Computed values

[DFT-r2SCAN] SrLa2S3F2 (space group P4/nmm): weighted surface energy of the Wulff shape = 0.55 J/m², Wulff area fraction of the main facet family = 56 %, equilibrium morphology flatness = 1.52, elongation of the equilibrium crystal shape = 1, sphericity of the equilibrium crystal shape = 0.85, formation energy of a 5-nanometer particle = -3.061 eV atom⁻¹
[DFT-r2SCAN] Zr4Cu7Al4 (space group P-43m, no. 215): magnetic moment = 0.0 μ_B/atom
[DFT-r2SCAN] pyrochlore-type tungstia: volume = 17 A^3/atom [measured: WO3 (P21/c): volume = 13.22 Å³/atom (diffraction)]
[DFT-r2SCAN] delafossite AgScO2: ε_elec from r2SCAN = 5.38
[VASP (PBEsol, Makov-Payne)] Se in Al39Ga4In5N48: depth of the thermodynamic transition level ε(+/−) = -0.188 eV, energy for optical ionization = 0.588 eV
[DFT-r2SCAN] ThRh2B2C(110) surface (space group I4/mmm, no. 139): γ_surf = 2.0 J/m²
[DFT-r2SCAN] LuCu2Si2 (space group I4/mmm, no. 139): enthalpy of formation = -0.6 eV atom⁻¹
[a learned potential, which relaxed it where DFT didn't] ordered Ba0.75Sr0.25Al2 (space group P4/mmm, no. 123): MLFF-relaxed volume = 28.35 A^3/atom, E_form (relaxed and evaluated with an ML potential) = -0.266 eV atom⁻¹, energy above the hull after geometry optimization with a machine-learning force field alone = 44 meV/atom